We ran DFT (r2SCAN) on ZrSn2 in Fddd, orthorhombic (axes a < b < c) and found that its lattice parameter along the a axis is 5.686 Å, its length of lattice vector b is 9.662 Å and its length of lattice vector c is 9.961 Å. Measurements on it find a = 5.643, b = 9.574, c = 9.927 Å (C54 (TiSi2 type), powder XRD, on the paper's own axes).
When the 8-formula-unit CaTiO3 perovskite supercell with 2 Hf substituted for Ti (one quasi-random cell, stress-free, space group P21) is calculated with r²SCAN+rVV10 (remark: not checked against measurements), the average bond length dav of Ca is 2.455 Å, the min. Ca bond length is 2.291 Å, the effective coordination number (ECN) of calcium is 7.3, the maximum deviation of calcium from its ideal crystallographic position is 0.31 Å, the average bond length dav of Hf is 2.055 Å and the min. Hf bond length is 2.033 Å.
When P on Si's site next to a vacancy of Si in 4H-SiC in P63mc (4H polytype, charge 0, Cs symmetry, atom: the defect's P, with 4 C as neighbours) is calculated with DFT (r2SCAN) (remark: the ground state's spin is unsure), the largest principal self-force constant with all other atoms frozen is 31.3 eV/Å², the second-largest eigenvalue of the single-atom Hessian (all other atoms frozen) is 30.4 eV/Å² and the on-site force constant along the softest direction (all other atoms fixed) is 26.3 eV/Å².
We ran DD-PBE0 on nitrogen incorporated in place of oxygen in the amorphous InGaZnO4 network (at an O site originally bonded to Ga at 1.90 Å, Zn at 2.13 Å, In at 2.18 Å, In at 2.25 Å) (remark: a learned potential made the glass; not checked against measurements, and a related check on crystals missed; one site in one model) and found that its trap depth Ec − Et (-1/+1) is 1.40 eV and its trap level Et − Ev (-1/+1) is 2.13 eV.
We ran r²SCAN+rVV10 on ZrO2:(In,Nb) in the polar Pca2₁ phase, on 3.12% and 3.12% of cation sites respectively (stress-free, one quasi-random Zr30InNbO64 cell) and found that its volume per cation is 33.86 Å^3 and its mean anion polar displacement (fluorite reference) is 0.286 Å.
We ran RPBE on r²SCAN geometries on interstitial C atom at an intrinsic stacking fault (ISF) on (111) in Pt in Fm-3m, cubic (remark: not checked against measurements) and found that its ΔE_seg, most favourable site in the fault, negative values favouring segregation is -0.173 eV.
We ran RPBE//rev-vdW-DF2 on cyclo-CCH(O)CCHCHCH adsorbed on Mo(111) (remark: the same calculation in rev-vdW-DF2 missed its lab check) and found that its ΔEf (vs. H2O(g), CH4(g), H2(g)) is 7.40 eV.
We ran HSE06 ΔSCF on r²SCAN+rVV10 geometries on a Cl atom (bonded to Ti; accepting 3 H bonds from O; one of 3 alike) of intact adsorbed TiCl4 on amorphous HfO2 with 6.7 OH per nm² (coverage 0.84 per nm²) (remark: not checked against measurements; one small patch, and a learned potential made the glass; a bond of the surface opens) and found that its Cl 2p3/2 CLS vs. Ti-bonded Cl in gas-phase TiCl4 is -3.20 eV.